Simulation summary

optB88-vdW run on stannite CZTSe finished: enthalpy of formation = -0.39 eV per atom [measured: Cu2ZnSnSe4 (I-4): formation enthalpy = -392 kJ/mol (calorimetry of direct synthesis from the elements)]
vdW-DF-cx run on hexagonal InGaO3 (P6_3/mmc) finished: enthalpy of formation = -1.82 eV per atom
RPBE run on half-Heusler ErPdSb finished: C33 = 131 GPa, C44 = 46.1 GPa, C66 = 46.1 GPa
HSE06 run on hexagonal holmium manganite (P6_3cm) finished: volume per atom = 12.2 Å3/atom [measured: volume = 12.43 Å³/atom (diffraction)]
HSE06 run on ZrSiO4 (I41/amd) finished: calculated smallest direct gap = 6.78 eV
PBE0 run on Zn3P2S8 (P-4n2) finished: calculated smallest direct gap = 4.29 eV [measured: band gap = 3.12 eV (optical)]
PBE run on NaCl-type thulium monotelluride, 4f electrons in the valence finished: volume per atom = 31.1 Å3/atom [measured: volume = 27.67 Å³/atom (diffraction)]
OFR2 run on Cu2CdSiS4 (Pmn2_1) finished: volume per atom = 18.8 Å3/atom [measured: volume = 19.24 Å³/atom (diffraction)]
vdW-DF-cx run on ThOTe (thorium oxytelluride) (P4/nmm) finished: enthalpy of formation = -2.72 eV per atom
r2SCANh run on Pb (lead) (Fm-3m) finished: K0 = 46 GPa [measured: bulk modulus = 44 GPa (approximate value)]
DD-r2SCANH with spin-orbit coupling run on Ba2BiInSe5 (Cmc2_1), on the r2SCAN+rVV10 structure finished: calculated band gap = 1.93 eV [measured: band gap = 1.4 eV]
revTPSS run on CsDyZnTe3 (Cmcm) finished: lattice parameter along the a axis = 4.374 Å, unit cell dimension b = 17.208 Å, c lattice constant = 11.569 Å [measured: a = 4.384, b = 16.709, c = 11.619 Å (153 K, diffraction, on the paper's own axes)]
optB86b-vdW run on AlB2-type TaB2 (P6/mmm) finished: C33 = 440 GPa, C44 = 212 GPa, C66 = 228 GPa
optB86b-vdW run on haydeeite (Cu3Mg(OH)6Cl2) finished: lattice parameter along the a axis = 6.242 Å, c lattice constant = 5.729 Å [measured: a = 6.273, c = 5.747 Å (293 K, diffraction)]
AM05 run on CaF2 (Fm-3m) finished: polycrystalline shear modulus G = 40.3 GPa, isotropic Young's modulus = 104 GPa, isotropic Poisson ratio ν = 0.287, C11 = 160 GPa, C12 = 41.4 GPa, C13 = 41.4 GPa [measured: shear modulus = 42.4 GPa (fluorite, 298 K, isotropic average), Young's modulus = 96 GPa, Poisson's ratio = 0.28 (single crystal, typical value), C11 = 163.57 GPa (single crystal), C12 = 46.6 GPa (fluorspar, single crystal, 298 K)]
rVV10 run on BaSn5 (P6/mmm) finished: longitudinal sound velocity = 2.92 km/s, transverse speed of sound = 1.47 km/s, TD = 153 K [measured: Debye temperature = 182 K (roughly, from the low-temperature heat capacity, on a single crystal)]
G₀W₀@r2SCAN run on Tl3VS4 (thallium vanadium sulfide) (I-43m), on the r2SCAN+rVV10 structure finished: calculated band gap = 2.91 eV [measured: band gap = 1.76 eV (cubic, photoconductivity)]
B3LYP run on zircon-type thulium phosphate (remark: the highest polar mode's) finished: ωTO(Γ) = 1053 cm^-1
r2SCAN+D4 run on NiAs-type PtSn (P63/mmc) finished: lattice parameter along the a axis = 4.124 Å, c lattice constant = 5.463 Å [measured: a = 4.103, c = 5.428 Å (NiAs type)]
QSGW run on K2Au2SnS4 (P-1), on the r2SCAN+rVV10 structure finished: calculated smallest direct gap = 4.12 eV
BLYP run on Li2SO4·H2O (P2_1) finished: ε_inf = 2.20
r2SCAN run on A15 V3Si (Pm-3n) finished: volume per atom = 12.9 Å3/atom [measured: volume = 13.15 Å³/atom (diffraction)]
HISS run on Bi2ZnB2O7 (bismuth zinc oxyborate) (Pba2), on the r2SCAN structure finished: calculated smallest direct gap = 4.52 eV
r2SCANh run on CaWO4 (calcium tungstate) (I4_1/a) finished: calculated band gap = 5.53 eV